We ran DFT (r2SCAN) on Cu<sub>2</sub>BeSiS<sub>4</sub> (I-42m, #121) and found that its magnetic moment per atom is 0.00 μB per atom.
We ran DFT (HSE06) on Mg6VO8 (Fm-3m) and found that its bandgap of the HSE06 calculation used as input to G0W0 is 2.77 eV.
We ran DFT (r2SCAN) on Sr<sub>2</sub>MgH<sub>6</sub> (P-3m1, #164) and found that its volume per atom is 12.1 Å^3/atom.
When AsS<sub>2</sub> (P2<sub>1</sub>, #4) is calculated with AMSET (on r2SCAN's bands), the electron mobility (μ<sub>e</sub>) of the cell's absorber is 40.1 cm2/V·s and the μ<sub>h</sub> in the photovoltaic cell is 26.3 cm2/V·s.
When WO(PO<sub>4</sub>) (P2<sub>1</sub>, #4) is calculated with r2SCAN+U+rVV10, the shear modulus is 54 GPa and the modulus of elasticity in tension is 126 GPa.
When ferberite (FeWO<sub>4</sub>) (P2/c, #13) is calculated with hybrid DFT (HSE06), the magnetic moment per atom is 0.00 μB per atom.
We ran DFT (r2SCAN) on the (100) facet of Sc<sub>2</sub>GeTe<sub>4</sub> (C2/m, #12) (remark: may be polar) and found that its surface energy γ is 0.51 J/m^2.
We ran DFT (r2SCAN) on NaInSe<sub>2</sub> (R-3m, #166) and found that its relative total energy ΔE of the chalcopyrite structure is 9 meV atom⁻¹.
We ran DFT (r2SCAN) on the (100) facet of pyrite CuS<sub>2</sub> and found that its vacuum work function is 5.31 eV.
We ran DFT (r2SCAN) on VFe<sub>4</sub>Co (P3m1, #156) and found that its volume per atom is 11.9 Å^3/atom.
We ran DFT (r2SCAN) on K3HSe2O8 (C2/c) and found that its shear modulus is 14 GPa and its modulus of elasticity in tension is 35 GPa.
When Ba<sub>2</sub>InSbO<sub>6</sub> (Fm-3m, #225) is calculated with r2SCANh, the magnetic moment per atom is 0.00 μB per atom.
When ZrFe<sub>4</sub>Al<sub>8</sub> (I4/mmm, #139) is calculated with DFT (r2SCAN), the shear modulus is 95 GPa and the modulus of elasticity in tension is 228 GPa.
When CaB2C6 (Cmmm) is calculated with DFT (r2SCAN), the shear modulus is 84 GPa and the modulus of elasticity in tension is 210 GPa.
We ran hybrid DFT (HSE06) on NaGeSbO<sub>5</sub> (C2/c, #15) and found that its calculated energy gap is 4.14 eV.
We ran r2SCAN+U on NaCuMg<sub>3</sub>V<sub>3</sub>O<sub>12</sub> (C2/c, #15) and found that its magnetic moment per atom is 0.00 μB per atom.
When CsAl<sub>3</sub>(Se<sub>2</sub>O<sub>5</sub>)<sub>3</sub>(SeO<sub>3</sub>)<sub>2</sub> (P-62c, #190) is calculated with r2SCAN+rVV10, the volume per atom is 14.6 Å^3/atom. Measurements on CsAl3(Se2O5)3(SeO3)2 (P-62c) find a volume of 14.72 Å³/atom (293 K, diffraction).
When the (111) facet of CrTcOF<sub>5</sub>·4H<sub>2</sub>O (P2<sub>1</sub>, #4) is calculated with r2SCAN+U+rVV10 (remark: may be polar), the surface energy γ is 0.71 J/m^2.
We ran hybrid DFT (HSE06) on MgHgSe<sub>2</sub> (I-42d, #122) and found that its calculated E<sub>g</sub> (direct) is 1.69 eV and its calculated E<sub>g</sub> (with SOC) is 1.58 eV.
When Ca<sub>2</sub>Ga<sub>7</sub>Ge (P4mm, #99) is calculated with DFT (r2SCAN), the magnetic moment per atom is 0.00 μB per atom.
We ran DFT (r2SCAN) on B2 MnZn (Pm-3m, #221) and found that its magnetic moment per atom is 0.00 μB per atom.
We ran DFT (r2SCAN) on the (110) facet of Sc<sub>4</sub>TiN<sub>5</sub> (I4/mmm, #139) and found that its surface energy γ is 1.32 J/m^2.
We ran r2SCAN+rVV10 on CuScS<sub>2</sub> (P3m1, #156) and found that its shear modulus is 41 GPa and its modulus of elasticity in tension is 107 GPa.
We ran DFT (r2SCAN) on Mg7In5 (P4/mmm) and found that its bulk modulus is 46 GPa.